First-principles data

When the strontium scandium tantalum oxide Sr₂ScTaO₆ (space group P4/mmm, tetragonal) (using the Ba₂ScTaO₆ cell parameters) is calculated with hybrid DFT (HSE06), the mean distance to the nearest neighbour is 2.181 Å and the mean distance from the Sr site to its 12 nearest neighbours is 2.911 Å.

We ran MACE-MPA-0 (machine-learned potential) on InGaBP₃ (space group P3m1, trigonal) and found that its shear modulus (Hill average) is 33.00 GPa, its Young's modulus (Hill average) is 86.63 GPa, its elastic constant C11 is 110.3 GPa, its elastic constant C12 is 49.02 GPa, its elastic constant C13 is 54.08 GPa and its elastic constant C33 is 174.9 GPa.

We ran DFT-PBEsol on Ta2O5 (space group Cmmm) (+5.4% shear strain between [100] and [010]) and found that its mean distance to the nearest neighbour is 1.926 Å, its shortest distance from Ta to its first shell of neighbours is 1.901 Å and its longest distance from Ta to its first shell of neighbours is 2.189 Å.

When AgGaSSe (space group I212121) (on the lattice of AgInSSe) is calculated with evGW0@PBEsol, the calculated smallest direct gap is 1.193 eV. Experiment gives AgGaSSe (alloy, I-42d) a band gap of 2.33 eV (nanostructure, UV-vis absorption edge extrapolation).